DFT results

DFT-r2SCAN gives SrIr2In5 (Immm) a ΔEf of -0.39 eV/atom.
r²SCAN+rVV10 gives cubic RhPS (P213) a magnetic moment of 0.00 μB per atom.
DFT-r2SCAN predicts that Zn5Se4S (R3m) has a density ρ of 5.07 g/cm³, an energy relative to the most stable decomposition products of 8 meV per atom and a cohesive energy Ec of 2.90 eV/atom.
DFT-r2SCAN gives monoclinic MgZn2Te3 (Cc) a bulk modulus B of 45 GPa.
DFT-r2SCAN gives orthorhombic AgAl3As2Se2 (Fmm2) a volume of 23.6 Å³/atom.
r²SCAN+rVV10 gives orthorhombic Ba4AsBr5 (Immm) a bulk modulus B of 25 GPa.
PBEsol+DMFT at 600 K, paramagnetic predicts that tetragonal ZrTaN (P4/nmm) has a correlation-induced mass enhancement calculated with DMFT of 1.04, a γ_DMFT per f.u. of 3.9 mJ/(mol K²), a DMFT local moment μ_loc (instantaneous) of 1.657 μB, a DMFT persistent local moment of 0.08 μB and a charge gap of the paramagnetic DMFT solution of 0.0 eV.
r²SCAN+U gives monoclinic InVF4 (C2/c) a magnetic moment of 0.00 μB per atom.
DFT-r2SCAN gives tetragonal Mg2Rh5BeB2 (P4/mbm) a volume of 12.0 Å³/atom.
r²SCAN+U gives monoclinic Ag2ZnMnO4 (P2/m) a rigidity modulus of 40 GPa and a Young modulus of 111 GPa.
r²SCAN+rVV10 predicts that rhombohedral Al2CS (R-3m) has a magnetic moment of 0.00 μB per atom.
DFT-r2SCAN gives rhombohedral Sc2SnSb (R-3m) a magnetic moment of 0.00 μB per atom.
DFT-r2SCAN gives Na4P2S6 (C2/m) a density ρ of 2.11 g/cm³, an energy relative to the most stable decomposition products of -51 meV per atom and a cohesive energy Ec of 3.41 eV/atom.
r²SCAN+U predicts that the (103) face of tetragonal CsBa2Cr2F11 (I4/mmm) has a surface energy of 0.42 J/m2.
the RPA on the volume (on r²SCAN's orbitals) predicts that monoclinic Be3(PO4)2·2H2O (C2/c) has a volume in the random-phase approximation of 9.08 Å³/atom. As measured, it has a volume of 9.15 Å³/atom (diffraction).
spin-polarised G0W0 from HSE06 gives rhombohedral CaVO2 (R-3m) a HSE06+G0W0 offset of the lowest empty d level above the conduction band minimum of 0.24 eV.
the RPA on formation and cohesion (on r²SCAN's orbitals) gives orthorhombic Hf3S4 (Cmmm) a cohesive energy E_coh from ACFDT-RPA of 5.85 eV/atom and a random-phase-approximation (RPA) formation energy of -1.57 eV/atom.
DFT-r2SCAN gives orthorhombic LaAsTe3 (Pna21) a bulk modulus B of 35 GPa.
DFT-r2SCAN predicts that orthorhombic GdPdZn2 (Cmcm) (remark: the magnetic order is undecided) has a magnetic moment of 0.00 μB per atom.
r²SCAN+U gives rhombohedral In3VO6 (R3) a bulk modulus B of 186 GPa.
r²SCAN+rVV10 predicts that CdI2-type SiS2 (P-3m1) has a theoretical band-gap energy of 1.70 eV.
DFT-r2SCAN predicts that KNa2BO3 (Pmmn) has a volume of 13.2 Å³/atom. In the lab, it shows a volume of 13.45 Å³/atom (diffraction).
diffusion Monte Carlo on cohesion (with LDA's fixed nodes, against r²SCAN+rVV10) gives C6H14N4 (P21/c) a DMC correction to E_coh of 0.00 eV/atom.
r²SCAN+U gives tetragonal BiFeO4 (I41md) an E(trial's own order) − E(lowest order found, collinear or not) of 0.0 meV per magnetic atom, an energy gain of noncollinear order at fixed geometry of 0.0 meV per magnetic atom, a noncollinear (NCL) energy gain ΔE vs. the lowest collinear (CL) state of 0.0 meV per magnetic atom, a noncoplanar energy gain ΔE vs. the lowest collinear or coplanar spin arrangement of 0.0 meV per magnetic atom, a stabilization energy of the lowest collinear or noncollinear state relative to the ferromagnet of 104 meV per magnetic atom and a net magnetization μ₀M with unconstrained spin directions of 0.00 T.